Calculations on the scandium rhenium silicide Sc3ReSi3 in No. 14 with DFT-r2SCAN yield a volume per atom of 17 Å³ per atom. With DFT-r2SCAN, we obtain for the technetium nickel phosphide Tc3NiP4 in No. 6 a volume per atom of 13 Å³ per atom. Calculations on the chromium iridium nitride Cr3IrN in No. 221 with DFT-r2SCAN yield a volume per atom of 12 Å³ per atom. Calculations on bixbyite In2O3 with r²SCANh yield a volume per atom of 13 Å³ per atom. Measurements on it find a volume of 12.94 Å³/atom (diffraction). Calculations on the manganese niobium nitride Mn31NbN32 in No. 139 with DFT-r2SCAN yield a volume per atom of 9 Å³ per atom. With DFT-r2SCAN, we obtain for K5Na3Ta3Nb5O24 in No. 1 a volume per atom of 13 Å³ per atom. Calculations on ordered CoGe0.25Si0.75 in No. 11 (NM calculation) with DFT-r2SCAN yield a volume per atom of 12 Å³ per atom. With DFT-r2SCAN, we obtain for the rubidium oxide RbO3 in No. 4 a volume per atom of 18 Å³ per atom. Calculations on the lithium silver gallium telluride LiAgGa2Te4 in No. 82 with r²SCAN+rVV10 yield a volume per atom of 30 Å³ per atom. With r²SCAN+U, we obtain for CsNiAsO4 in R-3 a volume per atom of 17 Å³ per atom. With SCAN, we obtain for Ca2Zr3O8 in C2/m a volume per atom of 14 Å³ per atom. Calculations on intermetallic Nb6RhPd in No. 200 with DFT-r2SCAN yield a volume per atom of 17 Å³ per atom. Calculations on the calcium magnesium sulfide CaMgS2 in No. 166 with DFT-r2SCAN yield a volume per atom of 20 Å³ per atom. With r²SCAN+rVV10, we obtain for the copper sulfide Cu2S in No. 96 a volume per atom of 14 Å³ per atom. In the lab, Cu2S (P43212) shows a volume of 15.02 Å³/atom (diffraction). With HSEsol, we obtain for Al15C8SbS8 in No. 5 a volume per atom of 15 Å³ per atom. With DFT-HSE06, we obtain for the scandium oxide Sc2O3 in No. 167 a volume per atom of 12 Å³ per atom. Experiment gives Sc2O3 (Ia-3) a volume of 11.96 Å³/atom (diffraction).